DFT-PBEsol gives IrSbTe (space group Pca2₁, orthorhombic) an atomic volume of 21.9 Å3/atom.

DFT-r2SCAN gives Ag₂PtF₆ (space group R3̄, rhombohedral) (remark: doubtful) a m_h* (harmonic average over directions) of 5.191 m_e.

DFT (LDA) gives Al₂S₂Se (space group Imm2, orthorhombic) an E_form of -1.04 eV/atom.

DFT (LDA) predicts that Heusler Co₂FeSi (-1.2% uniaxial strain along [001]) has an atomic volume of 10.3 Å3/atom.

r2SCAN+D4 predicts that r-BS (space group R-3m) has a calculated band-gap energy of 2.25 eV. When BS (R-3m) is measured, the optical gap is 3.1 eV (rhombohedral (r-BS), powder, absorption onset at 400 nm, p-type, UV-vis absorption).

DFT-r2SCAN gives BeSnSb2 (space group I-42d) a C33 of 84.94 GPa, a C44 of 41.69 GPa, an isotropic Poisson ratio (VRH) of 0.229, a longitudinal sound velocity v_l (polycrystalline) of 4.235 km s⁻¹, a polycrystalline transverse sound velocity of 2.513 km s⁻¹ and a θ_D^el of 272.0 K.

DFT-PBEsol gives NiGe (space group P4/nmm, tetragonal) (-1.5% biaxial strain in the (110) plane) a wavenumber of the lowest-lying optical phonon at the Brillouin zone centre (negative if imaginary) of 121.1 cm-1.

DFT-HSE06 predicts that K₃ScV₂O₈ (space group P3̄m1, trigonal) has an a of 5.765 Å, a cell length c of 7.493 Å, a crystal density of 3.019 g/cc and an average nearest-neighbor distance ⟨d_NN⟩ of 1.943 Å. Measurements on it find a = 5.764, c = 7.475 Å (single crystal, 293 K, single-crystal X-ray diffraction).

MACE-MPA-0 (machine-learned potential) predicts that Au₃Ag₄ (space group Immm, orthorhombic) (+2.4% uniaxial strain along [010]) has a strain-induced change in total energy of 1.538 meV per atom and a uniaxial stress (tension positive) of 1.179 GPa.

DFT-r2SCAN predicts that Sr₆S₅Se (space group C2/m, monoclinic) has a static dielectric constant of 10.6.

DFT-r2SCAN gives ordered Hg₀.₂₅Zn₀.₇₅Te (space group Pmm2, orthorhombic) an atomic volume of 30.1 Å3/atom.

optB88-vdW gives TiIr7 (space group Fm-3m) (+2% biaxial strain in the (001) plane) an electronic DOS in a window of about ±0.2 eV centered on the Fermi energy of 0.700 states/eV per atom, a strain-induced change in total energy of 18.32 meV per atom and a mean in-plane stress σ_∥ (positive = tensile) of 9.754 GPa.

DFT-HSE06 gives BaZnGa3 (space group I-4m2) an electronic DOS in a window of about ±0.2 eV centered on the Fermi energy of 0.290 states/eV per atom.

SevenNet-l3i5+D3(BJ) (machine-learned potential) predicts that Li₂TaBiO₆ (space group R3, rhombohedral) has an atomic volume of 11.2 Å3/atom.

DFT-HSE06 predicts that TaIr5Al4 (space group P4/mmm) has an electronic DOS in a window of about ±0.2 eV centered on the Fermi energy of 0.167 states/eV per atom.

rVV10 predicts that LiHgI₃ (space group C2/m, monoclinic) has an atomic volume of 36.7 Å3/atom.

DFT-PBEsol gives Ga₅NAs₄ (space group Imm2, orthorhombic) an E_form of -0.24 eV/atom.

DFT-r2SCAN predicts that Co₂PdNi₃As₃ (space group Amm2, orthorhombic) has an electronic DOS in a window of about ±0.4 eV centered on the Fermi energy of 0.412 states/eV per atom, a highest Gamma-point phonon wavenumber of the calculated cell of 310.6 cm-1 and a mixing energy relative to CoNiAs and PdNiAs in the P6̄2m structure of -5.721 meV per atom.

HSE03 gives BaGaGeF (space group P4/nmm, tetragonal) an electronic DOS in a window of about ±0.2 eV centered on the Fermi energy of 0.090 states/eV per atom.

r2SCAN+D4 gives RbCa₂O₆I (space group R3̄, rhombohedral) an atomic volume of 15.6 Å3/atom.

PBEsol+U predicts that Ba₂IrPdO₆ (space group Fm3̄m, cubic) (remark: not the ground state; doubtful: a missing or small moment may come from starting with too little spin, or none) has a maximum spin magnetic moment on a single atom of 0.000 Bohr magnetons.

vdW-DF2 gives Sc₂Cd₂C (space group R3̄m, rhombohedral) an electronic DOS in a window of about ±0.2 eV centered on the Fermi energy of 0.646 states/eV per atom.

MACE-MPA-0 (machine-learned potential) gives Ga₇As₄Sb₃ (space group R3m, rhombohedral) (at 4 GPa) an atomic volume of 24.6 Å3/atom.

DFT-PBEsol gives NaHS (space group P2₁/m, monoclinic) a calculated minimum direct band gap of 3.109 eV.

r2SCAN+rVV10 predicts that LuBr₂Cl (space group P1, triclinic) has an atomic volume of 31.3 Å3/atom.

PET-OMat-S (machine-learned potential) gives BaTiAs₂ (space group P6₃/mmc, hexagonal) an atomic volume of 25.1 Å3/atom.

HISS gives Sr2Pd (space group I4/mcm) a calculated band-gap energy of 0.00 eV.

AM05 gives BaCa₄Cd (space group P4/mmm, tetragonal) an E_form of -0.07 eV/atom.

MACE-MPA-0 (machine-learned potential) gives HfTaN (space group Pmn21) an E_form of -1.09 eV/atom.

rev-vdW-DF2 predicts that SrTl2O2 (space group R-3m) has an E_form of -1.64 eV/atom.

r2SCAN+SOC predicts that TiIrRhCu (space group F4̄3m, cubic) has an electronic DOS in a window of about ±0.2 eV centered on the Fermi energy of 1.010 states/eV per atom and an average electron speed at the Fermi level of 2.640 10⁵ m/s.

SevenNet-0 (machine-learned potential) gives CaAl2O4 (space group P21/m) (+1.6% biaxial strain in the (001) plane) a strain-induced change in total energy of 5.689 meV per atom and a mean in-plane stress σ_∥ (positive = tensile) of 5.229 GPa.